Computed values

## Sc3MgIr4 (Im-3m)
r2SCAN results
bulk modulus K: 174 GPa

## Fe11Co5 (P4/mmm)
r2SCAN results
bulk modulus K: 197 GPa

## Nd4V5Si4O22 (P-1)
r2SCAN+U results
bulk modulus K: 167 GPa

## Cs2NiFe(CN)6 (Fm-3m)
r2SCAN+rVV10 results
bulk modulus K: 68 GPa

## Cd4ZnSe5 (R3m)
r2SCAN+rVV10 results
bulk modulus K: 56 GPa

## Hf6ON (R-3)
r2SCAN+rVV10 results
bulk modulus K: 163 GPa

## RbIn3S5 (P2/m)
r2SCAN+rVV10 results
bulk modulus K: 43 GPa

## MgTi4N5 (Immm)
r2SCAN results
bulk modulus K: 269 GPa

## YAg3P2S8 (C2/c)
r2SCAN+rVV10 results
bulk modulus K: 44 GPa

## WC-type HfS (P-6m2)
r2SCAN+rVV10 results
bulk modulus K: 164 GPa

## skutterudite Ge3Ir2S3
r2SCAN+rVV10 results
bulk modulus K: 139 GPa

## GaZr31N32 (Pm-3m)
r2SCAN results
bulk modulus K: 260 GPa

## ErZr2Sn (Cmcm)
r2SCAN results
bulk modulus K: 81 GPa

## β-PtO2 (Pnnm)
r2SCAN+rVV10 results
bulk modulus K: 244 GPa
measured: PtO2 (Pa-3): bulk modulus 314 GPa

## V3MoRu2 (P-3m1)
r2SCAN results
bulk modulus K: 264 GPa

## HgZn2S3 (Cc)
r2SCAN+rVV10 results
bulk modulus K: 74 GPa

## BaLaCuTe3 (Pnma)
r2SCAN results
bulk modulus K: 34 GPa

## Na4SiO4 (P-1)
r2SCAN results
bulk modulus K: 65 GPa

## Li2IrO3 (P-1)
r2SCAN results
bulk modulus K: 130 GPa
measured: Li2IrO3 (C2/m): bulk modulus 106 GPa (single crystal, synchrotron single-crystal XRD to 3.8 GPa)

## Lu2Ni2Al (Immm)
LDA results
bulk modulus K: 118 GPa

## PtBi2 (Pbca)
r2SCAN results
bulk modulus K: 90 GPa

## TiV2C2 (Immm)
r2SCAN results
bulk modulus K: 213 GPa

## TmFe2B2 (I4/mmm)
r2SCAN results
bulk modulus K: 186 GPa

## Nb2OF5 (I4/mmm)
r2SCAN results
bulk modulus K: 116 GPa

## La7MgInAl7O24 (P1)
r2SCAN results
bulk modulus K: 183 GPa

## Mg3BN3 (P63/mmc)
r2SCAN+rVV10 results
bulk modulus K: 110 GPa

## LiTi4O8 (Cm)
r2SCAN results
bulk modulus K: 187 GPa

## Rb2TeS (Pnma)
r2SCAN+rVV10 results
bulk modulus K: 17 GPa

## TiGeO3 (R-3)
r2SCAN+U+rVV10 results
bulk modulus K: 49 GPa

## ε-In2S3
r2SCAN results
bulk modulus K: 83 GPa
measured: In2S3 (I41/amd): bulk modulus 57 GPa (powder, 300 K, synchrotron X-ray diffraction in a diamond anvil cell)

## CaGe3Se4 (Pm)
r2SCAN+rVV10 results
bulk modulus K: 40 GPa

## Mn2Sc2O7 (Fd-3m)
r2SCAN results
bulk modulus K: 230 GPa